When Zn5In2S8 (P3m1) is measured, the band gap is 2.88 eV (powder, diffuse reflectance). Calculations on Zn5In2S8 (C2) with r2SCAN yield a calculated least direct gap of 2.07 eV.
As measured, Pb2MoO5 (C2/m) has a density of 7.1 g/cm³ (single crystal). With r2SCAN+rVV10, we obtain for lanarkite-type lead oxymolybdate a density of 7.25 g/cm³, an energy above competing phases of 5 meV/atom and a cohesive energy of 5.09 eV/atom.
Calculations on the orthorhombic barium plumbate (101) surface with r2SCAN+rVV10 (remark: from the mean of two faces 1.6 eV apart; about 1.6 eV more on a face of like energy; a learned potential puts a cut that couldn't be used 0.08 J/m² lower) yield a semilocal electron affinity of 4.67 eV and a semilocal ionisation energy of 4.97 eV.
With HSE06, we obtain for spinel MgGa2O4 (Fd-3m) a calculated band gap of 5.15 eV.
Calculations on the YPd2O4 (211) surface (I41/a) with r2SCAN yield an adsorption energy of whole H2 in r2SCAN of -0.75 eV.
Calculations on TiAlSi (Cmcm) with r2SCAN yield an energy of formation of -0.50 eV/atom.
Calculations on In3TaO7 (P-1) with HSE06 yield a least vertical distance from the electrons' band to the next, near its edge, in HSE06, up to 5 eV of 2.00 eV.
With r2SCAN, we obtain for Ba3Ce2O7 (I4/mmm) a density of 6.05 g/cm³, an energy above competing phases of 31 meV/atom and a cohesive energy of 6.12 eV/atom.
With r2SCAN+rVV10, we obtain for TeSe2O6 (P21/c) an energy of formation of -0.82 eV/atom.
Calculations on Hg2CdTe3 (Cc) with r2SCANh yield a volume of 35.1 Å³/atom.
Calculations on AlSiTe3 (P-31m) with r2SCAN+rVV10 yield a density of 4.97 g/cm³, an energy above competing phases of -14 meV/atom and a cohesive energy of 3.52 eV/atom.
With r2SCAN, we obtain for the Gd2Zn6Ge3 (11-20) surface (P-62m) a surface energy of 1.12 J/m2.
With r2SCAN+rVV10, we obtain for NaTmTe2 (R-3m) an energy of formation of -1.54 eV/atom.
Calculations on the Nb4CoSi (110) surface (P4/mcc) with r2SCAN (remark: on the second side of (110)) yield a barrier to splitting gaseous N2 in r2SCAN of 0.00 eV.
With r2SCAN, we obtain for Li4Ag3 (Immm) a net moment of 0.00 μB/atom.
Calculations on BaCuScSe3 (Cmcm) with HSE06 yield a calculated band gap of 1.43 eV.